| crystal | symmetry | method | remark | mean atomic volume [Å³ per atom] | experiment |
|---|---|---|---|---|---|
| Cs2Rb2Ag3AuS2Se2 | P1, no. 1 | DFT-PBEsol | doubtful: it relaxed to a cell whose proportions differ from the given one's by over 8% | 36.1 | - |
| PdAu5Cu8 | Cmmm, no. 65 | DFT-PBEsol | doubtful: it relaxed to a cell whose proportions differ from the given one's by over 8% | 13.6 | - |
| GaAl4N5 | I4/m, no. 87 | DFT-HSE06 | - | 8.4 | - |
| ZrWSi | Pnma, no. 62 | PET-MAD-S 1.6 (machine-learned potential) | - | 16.9 | - |
| Hf2NbGe | P4/mmm, no. 123 | DFT-PBEsol | - | 18.4 | - |
| Ni6Sn4InBi | Amm2 | SevenNet-l3i5 (machine-learned potential) | - | 17.9 | - |
| Pu | Fddd, no. 70 | DFT-PBEsol | - | 16.8 | Pu (P21/m): volume = 20.03 Å³/atom (diffraction) |
| Mg2AgInS4 | Fmm2, no. 42 | PET-OMat-S (machine-learned potential) | - | 24.1 | - |
| Hf3SnTe4 | I4mm, no. 107 | rVV10 | - | 27.4 | - |
| CoCuInBi | Pmn2_1, no. 31 | DFT-HSE06 | - | 17.6 | - |
| NbMoAs3 | Cm, no. 8 | DFT-r2SCAN | - | 18.2 | - |
| ScTeSe4 | C2/m, no. 12 | rVV10 | - | 26.9 | - |